{"compound": "D022 TaPd3", "space_group": "#139", "method": "PBE0", "cell parameter a [Å]": 3.890, "c-axis lattice parameter [Å]": 7.993, "measured": "a = 3.88, c = 7.978 Å (diffraction)"}
{"compound": "scheelite CaWO4", "method": "RPBE", "bulk modulus B0 [GPa]": 61, "measured": "bulk modulus 78 GPa"}
{"compound": "dolerophanite (Cu2O(SO4))", "method": "rVV10", "atomic volume [Å³/atom]": 12, "measured": "volume 11.94 Å³/atom (diffraction)"}
{"compound": "wurtzite CuH", "method": "RPBE", "ΔHf [eV atom⁻¹]": 0.2, "measured": "formation enthalpy 0.111 eV/atom (298 K)"}